formula	space group	case	functional	remark	result	experimental value
MnAu	Pm-3m	in the unit cell of MnZn	DFT (PBE)	-	average nearest-neighbor distance 2.620 Å; Au-site bond length averaged over the 8 nearest neighbours 2.620 Å	-
ordered Ga3.5Al0.5N3Sb	Pm	-	MACE-MPA-0 (machine-learned potential)	without LO-TO splitting	highest Γ-point phonon frequency 573 cm-1	-
delafossite PtCoO2	-	under 3 GPa	DFT (PBEsol)	-	mean carrier speed at the Fermi energy 6.006 10⁵ m/s; polarization-averaged intraband plasma energy 4.593 eV; ωp (basal plane) 5.623 eV; direction-averaged resistivity scaling figure of merit (ρ0λ) 19.62 10⁻¹⁶ Ω m²; ρλ figure of merit for basal-plane transport 13.10 10⁻¹⁶ Ω m²	-
cubic BaSnO3	Pm-3m	in the unit cell of PbSnO3	DFT (PBE)	-	average nearest-neighbor distance 2.236 Å; Ba-site bond length averaged over the 12 nearest neighbours 2.921 Å	-
R-Nb2O5	C2/m	+1% uniaxial strain along [010]	SevenNet-l3i5 (machine-learned potential)	-	total energy per atom referenced to zero strain 0.856 meV atom⁻¹; uniaxial stress (+ tensile, − compressive) 1.897 GPa	-
Mg5ZnO6	C2/m	-	DFT (PBEsol)	-	minimum first-shell distance around Zn 2.132 Å; d_max from Zn to its first coordination shell 2.134 Å	-
VSn3S7Se	P3m1	-	PBE+D3(BJ)	-	V/N 21.7 A^3/atom	-
GeFeH2	Cmmm	-	DFT (PBE)	-	V/N 8.6 A^3/atom	-
Na4MgTe2Cl2	I4/mmm	-2.25% uniaxial strain along [110]	DFT (PBE)	doubtful	mean electronic dielectric constant ε∞ 4.585	-
ordered ZnS0.5Se0.5	P3m1	-3% (0001) biaxial strain	DFT (PBEsol)	-	a 3.768 Å; lattice parameter c 25.96 Å; ρ_calc 5.030 g/cm³; average nearest-neighbor distance 2.331 Å; minimum first-shell distance around S 2.301 Å; d_max from S to its first coordination shell 2.320 Å	-
ZrTi2	P6/mmm	+0.5% (0001) biaxial strain	EAM (force field)	-	total energy per atom referenced to zero strain 0.704 meV atom⁻¹; average in-plane normal stress (+ tensile, − compressive) 1.139 GPa	-
Pt2Mo-type VNi2	-	-	MS2	-	density of states within about 0.2 eV of the Fermi energy 0.816 states/eV per atom; mean carrier speed at the Fermi energy 3.613 10⁵ m/s	-
ZrTi2TaVN5	Imm2	-4.5% uniaxial strain along [001]	DFT-LDA	-	calculated energy band gap 0.00 eV	-
TiAgIr2	P4/mmm	-	PET-OMat-S (machine-learned potential)	-	V/N 15.2 A^3/atom	-
ordered W0.5Mo0.5O3	Amm2	-	RPBE	doubtful	hole effective mass mh* harmonically averaged over directions 1.829 m0	-
GeBrI	-	ultrathin sheet	DFT (PBEsol)	doubtful	E_vac − E_CBM 4.08 eV	-
SnPtSe4	-	sheet, +1.2% uniaxial strain in its plane, at right angles to a shortest lattice vector	PBE0@PBE	-	valence band maximum below the vacuum level 6.41 eV	-
MgAg4Sn	F-43m	-	DFT (PBE)	doubtful	density of states within about 0.2 eV of the Fermi energy 0.184 states/eV per atom	-
Fe3Rh4In	Pmmm	-	DFT (PBEsol)	-	magnetic moment 1.57 μB per atom	-
L12 SnPt3	-	-	DFT (PBEsol)	without LO-TO splitting	highest Γ-point phonon frequency 176 cm-1	-
AlB2-type TaB2	P6/mmm	under 2 GPa	SCAN	-	density of states within about 0.2 eV of the Fermi energy 0.319 states/eV per atom; mean carrier speed at the Fermi energy 9.276 10⁵ m/s	-
CoCuAl	F-43m	-	DFT (PBE)	-	formation energy from the elements 0.21 eV atom⁻¹	-
AsNbO4	Pna21	+0.8% [001] uniaxial strain	DFT (PBEsol)	-	a 5.438 Å; b lattice parameter 4.890 Å; lattice parameter c 11.91 Å; ρ_calc 4.862 g/cm³; average nearest-neighbor distance 1.857 Å; minimum first-shell distance around Nb 1.845 Å	-
ordered In0.5Ga0.5N	P63mc	under 4 GPa	GFN1-xTB (tight binding)	-	V/N 13.4 A^3/atom	-
MnCoPt3Pd3	P-4m2	-3.6% strain along [001], no Poisson relaxation	PET-OMat-S (machine-learned potential)	-	total energy per atom referenced to zero strain 14.27 meV atom⁻¹; uniaxial stress (+ tensile, − compressive) -8.590 GPa	-
hcp Fe	P63/mmc	+0.5% biaxial strain in the (0001) plane	PET-MAD-S 1.6 (machine-learned potential)	-	total energy per atom referenced to zero strain 0.864 meV atom⁻¹; average in-plane normal stress (+ tensile, − compressive) 2.792 GPa	-
KCuO	I4/mmm	-	DFT (PBEsol)	-	V/N 19.1 A^3/atom	volume 19.82 Å³/atom (diffraction)
Ti3NbSi2Ge2	Pmmm	-	DFT (PBEsol)	-	V/N 15.2 A^3/atom	-
Pb2TiSiO6	Fm-3m	-	hybrid DFT (HSE06)	-	calculated energy band gap 2.83 eV	-
eta-Cu2In	-	under 6 GPa	DFT (PBE)	-	density of states within about 0.2 eV of the Fermi energy 0.181 states/eV per atom	-
KNbSe3	R3m	under 1.5 GPa	DFT (r2SCAN)	-	ΔV/V -3.347 %	-
GeSi2O6	C222	-2.25% strain along [001], no Poisson relaxation	DFT (PBEsol)	-	average nearest-neighbor distance 1.622 Å; minimum first-shell distance around Si 1.606 Å; d_max from Si to its first coordination shell 1.613 Å	-